Within MGGAC, Hg2MgTe4Zn (P-4m2, no. 115) is found to have a calculated Eg (direct) of 1.610 eV.

Within PBE0, Na3AsS4 (Pmn21) (on the lattice of Ag3AsS4) is found to have a calculated Eg (direct) of 3.717 eV.

B6NbTa2 (R-3m, no. 166) was studied in LAK (remark: doubtful: it includes the strain energy of another functional's geometry), where its ΔEf equals -0.7 eV atom⁻¹.

Within SOGGA, CdS6Zn5 (R3, no. 146) is found to have an electron effective mass of 0.16 m₀.

TaTiW4 (C2/m) (+1.6% uniaxial strain along [010]) was studied in r²SCAN, where its electronic density of states near the Fermi level (within about 0.2 eV) equals 0.685 states/eV per atom, its strain energy equals 3.822 meV/atom and its uniaxial stress (tension positive) equals 4.580 GPa.

AuGeLa (P63/mmc, no. 194) was studied in r²SCAN, where its density equals 9.432 g/cm3, its average distance from each atom to its closest neighbor equals 2.826 angstrom, its a-axis length equals 4.472 angstrom, its cell length c equals 8.304 angstrom and its average of the 3 shortest interatomic distances from the Au site equals 2.582 angstrom.

Within DFT-LDA, Se2Te (C2, no. 5) (remark: doubtful: it relaxed to a cell whose proportions differ from the given one's by over 8%) is found to have an average volume per atom of 25 A^3/atom.

Within r²SCAN, AgO7ScV2 (C2, no. 5) (-2.4% uniaxial strain along [100]) is found to have a calculated energy gap of 1.9 eV.

Within r²SCAN, a sheet of O6SW is found to have an average distance from each atom to its closest neighbor of 1.643 angstrom, a thickness excluding van der Waals radii of 7.600 angstrom, an a-axis length of 3.119 angstrom, a unit-cell edge length b of 3.939 angstrom and an average of the 5 shortest interatomic distances from the S site of 1.922 angstrom.

Within MACE-MPA-0 (machine-learned potential), OsTa3 (Pm-3n, no. 223) (-1.5% uniaxial strain along [110]) is found to have an average volume per atom of 17 A^3/atom.

L12-ordered Fe3Pt (+4.5% uniaxial strain along [110], other dimensions held) was studied in optB88-vdW (remark: doubtful: the cells may differ in a second way, such as a distortion that only some of them made, so their differences needn't come from the stated change), where its electronic density of states near the Fermi level (within about 0.2 eV) equals 1.141 states/eV per atom.

Within HSE, C4CoCsO4 (I-4, no. 82) (-1% biaxial strain in the (001) plane) is found to have a calculated energy gap of 5.0 eV.

Within DD-r2SCANH, Cu2S2Se2TiZn (C2, no. 5) is found to have a calculated energy gap of 1.3 eV.

Within r2SCAN+rVV10, hexagonal GST-147 (P-3m1, no. 164) (+4.5% shear strain between [0001] and [1-100]) is found to have an average distance from each atom to its closest neighbor of 2.989 angstrom, a shortest center-to-vertex distance in the Te coordination polyhedron of 2.954 angstrom and a first-shell Te bond distance (max.) of 3.181 angstrom.

Within HSE, CaBr2 (calcium bromide) (Pnma, no. 62) is found to have a calculated energy gap of 6.0 eV.

As measured, unstrained Bi4Se3 (R-3m) has a volume of 30.08 Å³/atom (diffraction). laitakarite (Bi4Se3) (+2.4% uniaxial strain along [0001]) was studied in HSE06+D3(BJ), where its average volume per atom equals 29 A^3/atom.